First-principles data

In2Ga3AlAs6 (P-4m2) by DFT (r2SCAN) (remark: without LO-TO splitting) -> highest Γ-point phonon frequency 372 cm^-1
MgBe4SSe4 (I-4m2) by DFT (r2SCAN) (remark: without LO-TO splitting) -> highest Γ-point phonon frequency 594 cm^-1
Ta3W2Mo (P4/mmm) by rev-vdW-DF2 (remark: without LO-TO splitting) -> highest Γ-point phonon frequency 226 cm^-1
Ir5RhSi4 (C2/m), +3.6% biaxial strain parallel to (001) by DFT (PBEsol) (remark: without LO-TO splitting) -> highest Γ-point phonon frequency 440 cm^-1
AgZnGaS3 (Cm) by DFT (PBEsol) (remark: without LO-TO splitting) -> highest Γ-point phonon frequency 380 cm^-1
RbHS (Cmcm) by r2SCAN+D3(BJ)-ATM (remark: without LO-TO splitting) -> highest Γ-point phonon frequency 2636 cm^-1
NaAlS2 (P-4m2) by DFT (LDA) (remark: without LO-TO splitting) -> highest Γ-point phonon frequency 497 cm^-1
HgZn5S4Te2 (R3), strained +4.5% in shear between [11-20] and [0001] by Stillinger-Weber (force field) (remark: without LO-TO splitting) -> highest Γ-point phonon frequency 433 cm^-1
Co5Al4Pb (P4/mmm) by DFT (r2SCAN) (remark: without LO-TO splitting) -> highest Γ-point phonon frequency 426 cm^-1
MoPt2 (Immm), +0.8% biaxial strain parallel to (100) by HISS (remark: without LO-TO splitting) -> highest Γ-point phonon frequency 186 cm^-1
Sc2Si2O7 (P21/c), in the Y2Si2O7 lattice by DFT (PBEsol) (remark: without LO-TO splitting) -> highest Γ-point phonon frequency 1096 cm^-1
BaGe2O5 (C2/c) by DFT (r2SCAN) (remark: without LO-TO splitting) -> highest Γ-point phonon frequency 826 cm^-1
CsAgI2 (P4/nmm) by DFT (r2SCAN) (remark: without LO-TO splitting) -> highest Γ-point phonon frequency 129 cm^-1
KCdAs (P4/nmm) by DFT (r2SCAN) (remark: without LO-TO splitting) -> highest Γ-point phonon frequency 175 cm^-1
Mg2Zn4Se4STe (P1) by DFT (r2SCAN) (remark: without LO-TO splitting) -> highest Γ-point phonon frequency 337 cm^-1
YSc3Al4Pb4 (Cm) by SevenNet-0 (machine-learned potential) (remark: without LO-TO splitting) -> highest Γ-point phonon frequency 279 cm^-1
ordered Mg0.5Cd0.25Zn0.25O (P-4m2) by SevenNet-0 (machine-learned potential) (remark: without LO-TO splitting) -> highest Γ-point phonon frequency 568 cm^-1
YZn3Co2 (Cmmm) by DFT (r2SCAN) (remark: without LO-TO splitting) -> highest Γ-point phonon frequency 287 cm^-1
CsAuF6 (R-3m), +0.5% biaxial strain parallel to (0001) by DFT (r2SCAN) (remark: without LO-TO splitting) -> highest Γ-point phonon frequency 626 cm^-1; vs experimental value: unstrained CsAuF6 (R-3): highest zone-centre phonon = 640 cm⁻¹ (powder, infrared absorption)
GaAl2N3 (P3m1) by DFT (r2SCAN) (remark: without LO-TO splitting) -> highest Γ-point phonon frequency 798 cm^-1
ordered In0.5Ga0.5P0.25Sb0.75 (Cm), under 6 GPa pressure by DFT (r2SCAN) (remark: without LO-TO splitting) -> highest Γ-point phonon frequency 374 cm^-1
Cs2OsO2Cl4 (C2/m) by DFT (r2SCAN) (remark: without LO-TO splitting) -> highest Γ-point phonon frequency 946 cm^-1
K2CdZrO4 (I-4) by DFT (r2SCAN) (remark: without LO-TO splitting) -> highest Γ-point phonon frequency 718 cm^-1
CS14 (R-3m), under 6 GPa pressure by BEEF-vdW (remark: without LO-TO splitting) -> highest Γ-point phonon frequency 1522 cm^-1
CuAu2 (C2/m), in the PdAu2 lattice by SevenNet-l3i5 (machine-learned potential) (remark: without LO-TO splitting) -> highest Γ-point phonon frequency 136 cm^-1
SrCaAuAl (Amm2) by DFT (PBEsol) (remark: without LO-TO splitting) -> highest Γ-point phonon frequency 261 cm^-1
wurtzite MgSe, -1.5% biaxial strain parallel to (10-10) by DFT (PBEsol) (remark: without LO-TO splitting) -> highest Γ-point phonon frequency 290 cm^-1
YNbO4 (P2/c), +1.2% uniaxial strain along [100] by DFT (r2SCAN) (remark: without LO-TO splitting) -> highest Γ-point phonon frequency 800 cm^-1; vs experimental value: unstrained YNbO4 (M fergusonite (monoclinic), C2/c): highest zone-centre phonon = 815 cm⁻¹ (powder, Raman-active modes only, Raman spectroscopy)
YRhCoP2 (I-4m2), on the lattice of CaRhCoP2 by DFT (PBEsol) (remark: without LO-TO splitting) -> highest Γ-point phonon frequency 396 cm^-1
ordered MoS0.5SeTe0.5 (Pm), -1% biaxial strain parallel to (001) by SevenNet-l3i5+D3(BJ) (machine-learned potential) (remark: without LO-TO splitting) -> highest Γ-point phonon frequency 378 cm^-1
In3GaP2Sb2 (Pmm2) by vdW-DF-C09 (remark: without LO-TO splitting) -> highest Γ-point phonon frequency 301 cm^-1
CuSiSO2 (Pmc21), under 4 GPa pressure by r2SCAN+rVV10 (remark: without LO-TO splitting) -> highest Γ-point phonon frequency 975 cm^-1